Computed values

According to PET-OMAD-S (machine-learned potential), SrCaO₂ (space group P4/mmm) (at 6 GPa) has a volume of 14.5 Å³ per atom.
At the HSE06+BSE level, YGaF₆ (space group Fm3̄m) (+2% biaxial strain in the (001) plane) shows a binding energy of the lowest direct exciton of 2.285 eV, an energy of the lowest bright exciton of 6.888 eV and a refractive index at 589 nm with excitons of 1.487.
According to optPBE-vdW, CdMoN₂ (space group P6₃/mmc) has a calculated band gap of 0.00 eV.
According to PET-OMat-S (machine-learned potential), scheelite-type YVO₄ (space group I4₁/a) (+1% uniaxial strain along [001]) has an energy relative to the unstrained cell of 0.512 meV/atom and a uniaxial stress, positive in tension of 1.345 GPa.
At the LDA (VWN) level, Ni₂In₃ (space group P3̄m1) (+0.8% uniaxial strain along [11-20]) shows a density of states within about 0.2 eV of the Fermi level of 0.341 states/eV per atom.
At the DFT-HSE06 level, Hf3Si2 (space group P4/mbm) (-0.5% biaxial strain in the (001) plane) shows a calculated band gap of 0.00 eV.
At the DFT-PBEsol level, palmierite-type Ba₃Nb₂O₈ (remark: without LO-TO splitting) shows a top optical phonon of 847 cm⁻¹.
At the DFT-PBEsol level, InGa₅Sb₆ (space group R3) (+2% biaxial strain in the (0001) plane, other dimensions held) (remark: without LO-TO splitting) shows a top optical phonon of 204 cm⁻¹.
At the DFT-HSE06 level, MgScCu₄ (space group F4̄3m) (-2% uniaxial strain along [111]) shows a lowest optical phonon at the zone centre (negative if imaginary) of 106.2 cm⁻¹.
According to DFT (LDA), In₃AlAs₂Sb₂ (space group Pmm2) (+3% uniaxial strain along [010]) has a volume of 29.5 Å³ per atom.
As measured, unstrained Pd (Fm-3m) has a plasma energy of 6.5 eV (crystalline, Drude fit) and a plasma energy of 5.46 eV (Drude fit by eye to infrared optical constants). According to DFT-r2SCAN, Pd (space group Fm-3m) (-0.8% uniaxial strain along [111]) has a density of states within about 0.2 eV of the Fermi level of 2.131 states/eV per atom, a mean Fermi velocity of 2.954 10⁵ m/s, a Drude plasma energy (mean over directions) of 7.365 eV, a Drude plasma energy (in the basal plane) of 7.285 eV, a Drude plasma energy (along c) of 7.523 eV and a resistivity times mean free path, ρλ (mean over directions) of 4.466 10⁻¹⁶ Ω m².
At the DFT-r2SCAN level, Ba₂PdCu (space group R3m) shows a volume of 37.1 Å³ per atom.